Hf2GeSiO8 (C2/m)
functional: SevenNet-0 (machine-learned potential)
remark: without LO-TO splitting
highest Γ-point phonon frequency: 804 1/cm

CuSnTeSe (R3m)
functional: PET-OMat-S (machine-learned potential)
remark: without LO-TO splitting
highest Γ-point phonon frequency: 149 1/cm

B2CS (R3m)
functional: GGA-PBEsol
remark: without LO-TO splitting
highest Γ-point phonon frequency: 1031 1/cm

MgH2O2, 2D slab
functional: PBEsol+D3(BJ)
remark: without LO-TO splitting
highest Γ-point phonon frequency: 3755 1/cm

CaMgCl4 (P4/mmm)
functional: PET-MAD-S 1.6 (machine-learned potential)
remark: without LO-TO splitting
highest Γ-point phonon frequency: 254 1/cm

wurtzite InSb (P63mc)
functional: revPBE+D3(BJ)
remark: without LO-TO splitting
highest Γ-point phonon frequency: 183 1/cm
experimental value: InSb (zincblende, F-43m): highest zone-centre phonon 179.6 cm⁻¹ (300 K, polarized micro-Raman)

Y6ScInN8 (C2/m)
functional: PET-OMat-S (machine-learned potential)
remark: without LO-TO splitting
highest Γ-point phonon frequency: 557 1/cm

CdAl2SnO6 (P-3m1)
functional: r2SCAN+D3(BJ)
remark: without LO-TO splitting
highest Γ-point phonon frequency: 927 1/cm

MgZnNF (P-6m2)
functional: GGA-PBEsol
remark: without LO-TO splitting
highest Γ-point phonon frequency: 431 1/cm

MnFeNi2 (Pmmm)
functional: PET-OMat-S (machine-learned potential)
remark: not the ground state; doubtful: it relaxed to a cell whose proportions differ from the given one's by over 8%; without LO-TO splitting
highest Γ-point phonon frequency: 275 1/cm

NaCl-type indium monoarsenide
functional: LDA
remark: without LO-TO splitting
highest Γ-point phonon frequency: 125 1/cm
experimental value: InAs (zinc blende, F-43m): highest zone-centre phonon 218.7 cm⁻¹ (300 K, micro-Raman backscattering)

CdZnSSe (Pmm2), uniaxial ε_[001] = +1.6%, ε_⊥ = 0
functional: Stillinger-Weber (force field)
remark: without LO-TO splitting
highest Γ-point phonon frequency: 425 1/cm

Li2HgGeO4 (C2221)
functional: SevenNet-0+D3(BJ) (machine-learned potential)
remark: without LO-TO splitting
highest Γ-point phonon frequency: 685 1/cm

ordered GaTe0.5Se0.5 (P-6m2), at 3 GPa
functional: rVV10
remark: without LO-TO splitting
highest Γ-point phonon frequency: 292 1/cm

NaLiBi2O6 (R3)
functional: MACE-MPA-0 (machine-learned potential)
remark: without LO-TO splitting
highest Γ-point phonon frequency: 561 1/cm

rock-salt rubidium chloride
functional: GGA-PBE
remark: without LO-TO splitting
highest Γ-point phonon frequency: 104 1/cm
experimental value: RbCl (Fm-3m): highest zone-centre phonon 118 cm⁻¹ (film, far-infrared transmission)